DFT results

Task: estimate the HSE06 result for Zn substituting for Au in RbKAuAs [Ama2] (1 in 8) (remark: doubtful: the k-mesh, or the interpolation on it, may be too coarse).
Answer: theoretical largest spacing between adjacent energy levels near the Fermi level 1.147 eV, total spin moment m_s of the cell 1 μ_B and largest local magnetic moment (spin contribution) 0.039 μ_B

Task: estimate the GW (G0W0@r2SCAN) result for Cu on the Ag site (site 2 of 2) in KAgCdSe₂ [P1̄] (substitution level 1/6).
Answer: theoretical largest spacing between adjacent energy levels near the Fermi level 2.785 eV and theoretical energy of the lowest unoccupied state relative to the highest occupied state 2.785 eV

Q: What does HISS give for Sn substituting for Cu in orthorhombic CuGeO3 [Pmma] (1 in 6) (remark: not the ground state; doubtful: the moment doesn't fit the electron count, so bands are partly filled on this k-mesh)?
A: The theoretical largest spacing between adjacent energy levels near the Fermi level is 1.477 eV, the theoretical energy of the lowest unoccupied state relative to the highest occupied state is 0.000 eV, the total spin moment m_s of the cell is 3.25 μ_B and the largest local magnetic moment (spin contribution) is 0.777 μ_B.
Experiment gives undoped CuGeO3 (orthorhombic chain germanate, Pmma) a band gap of 3.5 eV (optical absorption).

Q: What does r2SCAN give for a neutral missing C atom (site 2 of 6) in Si₂C₃ [Cm] (cell size N_atoms = 50)?
A: The theoretical largest spacing between adjacent energy levels near the Fermi level is 0.220 eV and the theoretical energy of the lowest unoccupied state relative to the highest occupied state is 0.109 eV.

Task: estimate the HSE06 result for In3Ga5Sb8 [Pmm2].
Answer: theoretical largest spacing between adjacent energy levels near the Fermi level 0.336 eV and theoretical energy of the lowest unoccupied state relative to the highest occupied state 0.336 eV

Q: What does HISS give for antifluorite Li₆CoO₄?
A: The theoretical largest spacing between adjacent energy levels near the Fermi level is 5.131 eV, the theoretical energy of the lowest unoccupied state relative to the highest occupied state is 5.131 eV and the largest local magnetic moment (spin contribution) is 2.591 μ_B.

Task: estimate the DD-r2SCANH result for Ge₃N₄ [I4₁/amd].
Answer: theoretical largest spacing between adjacent energy levels near the Fermi level 3.698 eV and theoretical energy of the lowest unoccupied state relative to the highest occupied state 3.698 eV

Task: estimate the r2SCAN result for Co substituting for Ag in AgNCO [P21/m] (1 in 8).
Answer: theoretical largest spacing between adjacent energy levels near the Fermi level 1.908 eV and theoretical energy of the lowest unoccupied state relative to the highest occupied state 1.908 eV

Q: What does PBEsol give for Cd substituting for Ga (site 1 of 3) in Ga3Al3P2As4 [Pm] (16.7% Cd)?
A: The theoretical largest spacing between adjacent energy levels near the Fermi level is 0.812 eV and the theoretical energy of the lowest unoccupied state relative to the highest occupied state is 0.000 eV.

Task: estimate the vdW-DF2 result for ZnIn₂Se₄ [P4̄2m].
Answer: theoretical largest spacing between adjacent energy levels near the Fermi level 0.892 eV and theoretical energy of the lowest unoccupied state relative to the highest occupied state 0.892 eV
When ZnIn2Se4 (phase not stated) is measured, the band gap is 1.82 eV (one of three discrepant reported values).

Q: What does HSE06 give for a neutral missing Pd atom in NaLuPd₆O₈ [Pm3̄] (cell size N_atoms = 32)?
A: The theoretical largest spacing between adjacent energy levels near the Fermi level is 0.687 eV and the theoretical energy of the lowest unoccupied state relative to the highest occupied state is 0.000 eV.

Task: estimate the r2SCAN+D3(BJ) result for Ta substituting for Zr in Cs2ZrO3 [Cmcm] (1 in 6).
Answer: theoretical largest spacing between adjacent energy levels near the Fermi level 4.348 eV and theoretical energy of the lowest unoccupied state relative to the highest occupied state 0.000 eV

Task: estimate the PBEsol+SOC result for N on the O site in ordered Mg₀.₇₅Zn₀.₂₅O [P4̄3m] (substitution level 1/16).
Answer: theoretical largest spacing between adjacent energy levels near the Fermi level 1.866 eV and theoretical energy of the lowest unoccupied state relative to the highest occupied state 0.000 eV

Task: estimate the M05 result for hexagonal diamond Si.
Answer: theoretical largest spacing between adjacent energy levels near the Fermi level 2.355 eV and theoretical energy of the lowest unoccupied state relative to the highest occupied state 2.355 eV
Experiment gives it a band gap of 1.2 eV (4-layer polytype, optical transmission).

Q: What does HSE06 give for a neutral missing Zn atom (site 2 of 2) in BeHg₃Zn₂Te₆ [Cm] (cell size N_atoms = 36) (remark: doubtful: the k-mesh, or the interpolation on it, may be too coarse)?
A: The theoretical largest spacing between adjacent energy levels near the Fermi level is 1.044 eV.

Task: estimate the HSE06 result for a neutral missing Mg atom in Mg₂Pb₃S₄Se [C2/m] (cell size N_atoms = 30).
Answer: theoretical largest spacing between adjacent energy levels near the Fermi level 1.162 eV and theoretical energy of the lowest unoccupied state relative to the highest occupied state 0.000 eV